DFT results

Na5GaGe2 (P21/m), neutral Ge vacancy (7-fold site), 32-atom cell by HSE06 (remark: doubtful: a label or description may not fit the structure that was computed) => calculated max. energy gap near E_F 0.433 eV, calculated energy gap between occupied and unoccupied states 0.000 eV
Rb2CaCl2I2 (I4/mmm), neutral Rb_i, 35 atoms per supercell by LDA => calculated max. energy gap near E_F 3.685 eV, calculated energy gap between occupied and unoccupied states 0.000 eV
yttrium tantalum oxide Y3TaO7 (Cmcm) by DD-RSH-CAM => calculated max. energy gap near E_F 6.542 eV, calculated energy gap between occupied and unoccupied states 6.542 eV
Cd5ZnS2Te4 (P3m1), neutral Te vacancy (site 3 of 4), 48-atom cell by HSE06 => calculated max. energy gap near E_F 1.123 eV, calculated energy gap between occupied and unoccupied states 1.123 eV
ZrCuSiAs-type LaZnAsO (P4/nmm), Sb_As, doped with 25% antimony by r2SCAN => calculated max. energy gap near E_F 0.693 eV, calculated energy gap between occupied and unoccupied states 0.693 eV; vs experiment: undoped LaZnAsO (tetragonal ZrCuSiAs-type, P4/nmm): band gap = 1.5 eV (quoted from earlier work)
MnSb2S4 (P-1) by LDA (remark: not the ground state) => calculated max. energy gap near E_F 0.323 eV, calculated energy gap between occupied and unoccupied states 0.323 eV; vs experiment: MnSb2S4 (phase not stated): band gap = 1.0 eV (600 to 750 K, thermal gap, electrical conductivity)
indium aluminum antimonide InAlSb2 (R3m) by PBEsol => calculated max. energy gap near E_F 0.404 eV, calculated energy gap between occupied and unoccupied states 0.404 eV
cubic ZrV2O7 (Pa-3), Ta_V, site fraction 1/8 by BLYP => calculated max. energy gap near E_F 2.458 eV, calculated energy gap between occupied and unoccupied states 2.458 eV; vs experiment: undoped ZrV2O7 (Pa-3): optical gap = 2.05 eV (ceramic, 298 K, UV-vis absorption)
CaTi2O4-type MgAl2O4 by SCAN+rVV10 => calculated max. energy gap near E_F 6.113 eV, calculated energy gap between occupied and unoccupied states 6.113 eV
CaC2N2S2 (C2/c) by HSE06 => calculated max. energy gap near E_F 4.630 eV, calculated energy gap between occupied and unoccupied states 4.630 eV
Ga4PAsSb2 (Cm), Se_P (site 1 of 2), site fraction 1/4 by HSE06 => calculated max. energy gap near E_F 0.734 eV, calculated energy gap between occupied and unoccupied states 0.000 eV
CN (Pnnm) by evGW0@r²SCAN => calculated max. energy gap near E_F 5.947 eV, calculated energy gap between occupied and unoccupied states 5.947 eV
alpha-Cu3V2O8 (P-1), Si substituting for V, 1 in 4 by r2SCAN => calculated max. energy gap near E_F 0.585 eV, calculated energy gap between occupied and unoccupied states 0.252 eV; vs experiment: undoped Cu3V2O8 (P-1): band gap = 2.18 eV (powder, diffuse reflectance)
francium iridium fluoride Fr3IrF6 (Fm-3m) by HSE06 => calculated max. energy gap near E_F 3.996 eV, calculated energy gap between occupied and unoccupied states 3.996 eV
gallium aluminum arsenide GaAl3As4 (P3m1) by HSE06 => calculated max. energy gap near E_F 1.912 eV, calculated energy gap between occupied and unoccupied states 1.912 eV; vs experiment: Ga0.25Al0.75As (alloy, F-43m): band gap = 2.0 eV (300 K, indirect, Schottky barrier photoresponse)
Sr2ZnAsBi (P21/m), neutral Zn_Sr (3-fold site), 30 atoms per supercell by revPBE0 => calculated max. energy gap near E_F 1.275 eV, calculated energy gap between occupied and unoccupied states 1.275 eV
cesium cadmium bromide CsCdBr3 (P63/mmc), Hg_Cd, site fraction 1/12 by DSH => calculated max. energy gap near E_F 5.367 eV, calculated energy gap between occupied and unoccupied states 5.367 eV; vs experiment: undoped CsCdBr3 (P63/mmc): optical gap = 4.1 eV (experimental value quoted from earlier work)
Hg2OCl (P-1), N_O, site fraction 1/8 by r²SCAN+D4 => calculated max. energy gap near E_F 1.455 eV, calculated energy gap between occupied and unoccupied states 1.455 eV
calcium zinc arsenide Ca2Zn2As3 (P-1) by HSE06 => calculated max. energy gap near E_F 0.824 eV, calculated energy gap between occupied and unoccupied states 0.824 eV
Zn6S5Se (C222), neutral Se interstitial, 24-atom cell by HSE06 => calculated max. energy gap near E_F 2.518 eV, calculated energy gap between occupied and unoccupied states 2.518 eV
Tl6SI4 (P4/mnc), Te_I, site fraction 1/16 by HSE06+SOC (remark: doubtful: the moment doesn't fit the electron count, so bands are partly filled on this k-mesh) => calculated max. energy gap near E_F 1.315 eV, net spin magnetic moment per cell 0.881 μ_B, maximum atom-resolved spin moment 0.290 μ_B, magnitude of the largest atomic orbital magnetic moment 0.099 μ_B; vs experiment: undoped Tl6SI4 (P4/mnc): band gap = 2.04 eV (direct)
rubidium potassium scandium sulfide RbKSc2S4 (P-6m2) by r2SCAN => calculated max. energy gap near E_F 2.164 eV, calculated energy gap between occupied and unoccupied states 2.164 eV
Hg2Zn3Se4Te (Cm), Cd_Hg (site 2 of 2), site fraction 1/6 by PBE0 => calculated max. energy gap near E_F 1.480 eV, calculated energy gap between occupied and unoccupied states 1.480 eV
Ge4SeTe3 (Cm) by PBEsol => calculated max. energy gap near E_F 0.309 eV, calculated energy gap between occupied and unoccupied states 0.309 eV